Hg2CdO2(SO4) (P-1): theory against experiment

### Volume
| source | value | notes |
|---|---|---|
| DFT-PBE | 15.72 Å³/atom | calculated |
| r2SCAN+rVV10 | 14.4 Å³/atom | calculated |
| DFT-r2SCAN | 14.77 Å³/atom | calculated |
| lab | 14.59 Å³/atom | diffraction |